compound; symmetry; method; result; measured
Y4Fe3IrSi4; P-4m2, #115; r2SCAN; "number of electrons in occupied 4d states per Y atom 2.2; centre of gravity of the occupied Y 4d states with respect to the Fermi energy -2.24 eV; number of electrons in occupied 3d states per Fe atom 6.9; centre of gravity of the occupied Fe 3d states with respect to the Fermi energy -2.22 eV; number of electrons in occupied 5d states per Ir atom 8.1; centre of gravity of the occupied Ir 5d states with respect to the Fermi energy -3.72 eV"; -
Fe6AlSi; P4/mmm; r2SCAN; "ε2 at 3 eV excluding the intraband (Drude) term 14; ε2 at 5 eV excluding the intraband (Drude) term 7.1"; -
Hf2CuAl; Amm2; r2SCAN; "avg. Bader vol. (Hf) 17.1 Å³; avg. Bader vol. (Cu) 20.6 Å³; avg. Bader vol. (Al) 17.0 Å³"; -
UPdGa; P-62m, #189; r2SCAN; unsigned on-site spin magnetic moment (U, w/ SOC) 2.14 μ_B; -
NbPt; P4/mmm, #123; r2SCAN; "elastic tensor component C11 462 GPa; elastic tensor component C12 88.5 GPa; elastic tensor component C13 181 GPa; elastic tensor component C33 420 GPa; elastic tensor component C44 160 GPa; elastic tensor component C66 56.8 GPa"; -
alpha-MnSe; -; HSE06; calculated smallest valence-to-conduction band separation at the same k-point 3.07 eV; MnSe (F-43m): band gap 3.4 eV (film)
Y6Ge3TeS2; C2/m, #12; r2SCAN+rVV10; DOS at the Fermi level (SOC included) 0.15 per eV per atom; -
CuAu-I ordered InGaAs2; P-4m2; r2SCAN+rVV10; "number of electrons in occupied 5s states per In atom 1.0; centroid of the occupied In 5s PDOS (E_VBM = 0) -5.98 eV; number of electrons in occupied 5p states per In atom 1.7; number of electrons in occupied 4s states per Ga atom 1.1; centroid of the occupied Ga 4s PDOS (E_VBM = 0) -7.03 eV; number of electrons in occupied 4p states per Ga atom 1.8"; -
Sr11InSb9; Iba2, #45; r2SCAN+rVV10; "n-type DOS effective mass 3.2 m₀; conduction band effective density of states Nc at 300 K 1.4e+20 per cm³; CB1–CB2 separation 0.00 eV; mh 0.42 m₀; mh* (DOS) 0.52 m₀; Nv at 300 K 9.4e+18 per cm³"; -
Ba2NbO(PO4)2F; P2_1, #4; HSE06; "calculated smallest valence-to-conduction band separation at the same k-point 4.83 eV; calculated band gap with SOC 4.83 eV"; -
Ag5Zn; P4/mmm, #123; r2SCAN; formation enthalpy -0.01 eV atom⁻¹; -
C16H16ClNO3S; P2_1, #4; HSE06; "calculated smallest valence-to-conduction band separation at the same k-point 4.28 eV; calculated band gap with SOC 4.24 eV"; -